coesite (SiO<sub>2</sub>) (space group C2/c, no. 15), (010) biaxial strain, ε = +1%; rev-vdW-DF2; calculated energy band gap: 5.67 eV [measured: unstrained SiO2 (quartz, P3121): band gap 9.0 eV (approximate)]
Al<sub>4</sub>NPAs<sub>2</sub> (space group P-42m, no. 111), +2% (001) biaxial strain, out-of-plane dimension fixed; PET-MAD-S 1.6 (machine-learned potential) (remark: without LO-TO splitting); maximum zone-center phonon frequency (no LO-TO splitting): 476 cm^-1
Fe<sub>6</sub>Co<sub>4</sub>NiPd (space group C2/m, no. 12); r2SCAN (remark: doubtful: it relaxed to a cell whose proportions differ from the given one's by over 8%); formation energy from the elements: -0.11 eV atom⁻¹
Sc2GaN3 (space group Pmmn); PBEsol; volume: 10.6 Å^3/atom
ordered Mg<sub>0.2</sub>Zn<sub>0.8</sub> (space group I4/m, no. 87); r2SCAN+D4; DOS near E<sub>F</sub> (about ±0.2 eV): 0.294 states/eV per atom
NiInSn (space group Ima2, no. 46); PET-OMat-S (machine-learned potential); volume: 19.0 Å^3/atom
ordered Mg<sub>0.5</sub>Zn<sub>0.5</sub>PbBr<sub>4</sub> (space group C2/m, no. 12); vdW-DF-cx+U; directionally averaged hole effective mass (harmonic mean): 0.862 m_0
chalcopyrite CdSnAs<sub>2</sub>, (100) biaxial strain, ε = -1.5%; HISS; calculated energy band gap: 0.67 eV [measured: unstrained CdSnAs2 (I-42d): band gap 0.26 eV]
HfMo<sub>2</sub>O<sub>8</sub> (space group P-3m1, no. 164); vdW-DF (remark: doubtful: it relaxed to a cell whose proportions differ from the given one's by over 8%); volume: 16.3 Å^3/atom
SrZn<sub>2</sub> (space group P4/nmm, no. 129); r2SCAN+D3(BJ); DOS near E<sub>F</sub> (about ±0.2 eV): 0.649 states/eV per atom
FeSi (space group P6/mmm, no. 191), using the FeGe cell parameters; r2SCAN; DOS near E<sub>F</sub> (about ±0.2 eV): 0.562 states/eV per atom; degree of spin polarisation around E<sub>F</sub>: -2.54 %; max. atomic spin moment m<sub>s</sub>: 2.331 μB
W<sub>2</sub>C (space group P-31m, no. 162); HSE06 (remark: doubtful: it includes the strain energy of another functional's geometry); formation energy from the elements: -0.01 eV atom⁻¹ [measured: W2C (P-3m1): formation enthalpy -26.4 kJ/mol, or -0.0912 eV/atom (298 K)]
HfNb<sub>2</sub>Si<sub>6</sub> (space group C222, no. 21); PET-OMat-S (machine-learned potential); bulk modulus: 160 GPa
ordered ZnGeP<sub>1.5</sub>Sb<sub>0.5</sub> (space group C2, no. 5), -3.6% [010] uniaxial strain, lateral dimensions fixed; HSE06; calculated lowest direct band-gap energy E<sub>dir</sub>: 1.417 eV; strain energy: 10.56 meV atom⁻¹; uniaxial stress (tension positive): -4.343 GPa
LaPdO4 (space group P-1, #2); PBEsol (remark: without LO-TO splitting); maximum zone-center phonon frequency (no LO-TO splitting): 915 cm^-1
Ta3InB (space group Pm-3m), on the lattice of Zr3InB; HSE06; DOS near E<sub>F</sub> (about ±0.2 eV): 1.091 states/eV per atom